First-principles data

DFT (r2SCAN) run on Cd2Hg3Zn3S8 (space group P-4), Sb substituting for Cd (site 1 of 2), 1 in 4 finished: unit cell dimension a = 5.754 Å, c-axis length = 11.48 Å, mean dopant-site bond length (CN = 4) = 2.667 Å, relative change in volume per atom = 2.407 %
hybrid DFT (HSE06) run on TaNb5P6 (space group C2, no. 5), Sb substitutional on P (site 1 of 4), on 1 of 18 sublattice sites finished: calculated ε(lowest unoccupied) − ε(highest occupied) = 0.000 eV
M06-SX run on Al3B3As4Sb2 (space group P3m1, no. 156), Te substitutional on As (site 2 of 4), on 1 of 12 sublattice sites (remark: doubtful: the moment doesn't fit the electron count, so bands are partly filled on this k-mesh) finished: calculated ε(lowest unoccupied) − ε(highest occupied) = 0.000 eV, total magnetic moment per cell = 1.5 Bohr magnetons, maximum spin magnetic moment on a single atom = 0.124 Bohr magnetons
hybrid DFT (HSE06) run on Ca3GeN3 (space group R-3, no. 148), P substitutional on N, on 1 of 12 sublattice sites finished: calculated largest eigenvalue gap in the neighborhood of the Fermi level = 1.256 eV, calculated ε(lowest unoccupied) − ε(highest occupied) = 1.256 eV
DFT (PBEsol) run on AlNbO4 (space group P2, no. 3), F substitutional on O (site 4 of 6), on 1 of 24 sublattice sites (remark: doubtful: differences from other cells or methods may come from unequal k-meshes, smearings or other settings) finished: maximum spin magnetic moment on a single atom = 0.324 Bohr magnetons
hybrid DFT (HSE06) run on YMn3Al2Ga2O12 (space group C2/m) (remark: not the ground state) finished: enthalpy of formation = -2.4 eV per atom
DFT (PBEsol) run on CePd2Si2, slab model of the (100) surface, ~8 Å thick, outermost Ce replaced by Sr finished: magnetic moment = 0.0 μB per atom
hybrid DFT (HSE06) run on Zr3Pd4Sb2As2 (space group I-42m, no. 121) finished: calculated bandgap energy = 0.7 eV
DFT (r2SCAN) run on MoP (space group P3m1), Bi substituting for Mo, 1 in 18 finished: average DOS within approximately ±0.4 eV of the Fermi level = 0.382 states/eV per atom
DFT (r2SCAN) run on YSc4In3N8 (space group C2/m, no. 12), P substitutional on N (next to 2 In, 2 Sc and 2 Y), on 1 of 16 sublattice sites finished: substitution energy E_sub = 3.0 eV
hybrid DFT (HSE06) run on Cr2NbMoN4 (space group P3m1, no. 156), (11-20) surface, 4.2 Å thick layer finished: average DOS within approximately ±0.2 eV of the Fermi level = 0.417 states/eV per atom
hybrid DFT (HSE06) run on IrSnSe (space group P21/c), (100) surface, 11.8 Å film finished: calculated smallest valence-to-conduction band gap at the same k-point = 0.769 eV
DFT (PBEsol) run on VCr (space group Fd-3m, no. 227), (111) surface, 6.6 Å thick layer finished: workfunction = 4.3 eV
DFT (r2SCAN) run on Fe5O8 (space group C2/m, no. 12), (110) surface, 9.5 Å thick layer finished: workfunction = 5.7 eV
MACE-MPA-0 (machine-learned potential) run on MnCo4Al5 (space group P4/mmm, no. 123), (110) surface, 4.0 Å thick layer finished: surface energy γ = 2.1 J/m2
SOGGA run on Mg3Ag4Al (space group I4/mmm, no. 139), Au substitutional on Mg (14-fold site), with 16.7% gold finished: average DOS within approximately ±0.4 eV of the Fermi level = 0.272 states/eV per atom
DFT (LDA) run on TiMo2Al8 (space group Cm), neutral Mo vacancy (next to 11 Al and 1 Ti), 33-atom cell finished: average DOS within approximately ±0.4 eV of the Fermi level = 0.450 states/eV per atom
N12 run on Zr3Co8In (space group P3m1, no. 156), Pd substitutional on Co (site 2 of 4), on 1 of 24 sublattice sites finished: average DOS within approximately ±0.4 eV of the Fermi level = 1.318 states/eV per atom, spin polarisation near the Fermi level = -30.89 %, total magnetic moment per cell = 14.07 Bohr magnetons, maximum spin magnetic moment on a single atom = 0.812 Bohr magnetons
HSE06@PBE run on β-AgI finished: calculated bandgap energy = 2.5 eV; vs experiment: band gap = 2.8 eV
DFT (LDA) run on RbInBiH (space group R3m, no. 160), neutral H-site vacancy, supercell size: 32 atoms, reference: pure elements (remark: doubtful: it includes the strain energy of another functional's geometry) finished: defect formation energy = 0.6 eV
DFT (r2SCAN) run on BaMnWO6 (space group P312, no. 149), neutral Ba self-interstitial, supercell size: 27 atoms finished: total magnetic moment per cell = 11 Bohr magnetons, maximum spin magnetic moment on a single atom = 4.241 Bohr magnetons
DFT (PBEsol) run on Y3PSe2, slab model of the (10-10) surface, slab thickness ca. 14 Å, Miller indices {211} in the underlying cubic lattice, In substitution at the outermost Y positions finished: average DOS within approximately ±0.2 eV of the Fermi level = 0.222 states/eV per atom
hybrid DFT (HSE06) run on V6IrAl (space group Pm-3, no. 200) finished: average DOS within approximately ±0.4 eV of the Fermi level = 0.637 states/eV per atom
DFT (r2SCAN) run on ZrNbTi6Si8 (space group P2/m), neutral Si vacancy (next to 1 Nb, 4 Si, 5 Ti and 2 Zr), 32-atom cell, from the pure elements finished: defect formation energy = 1.7 eV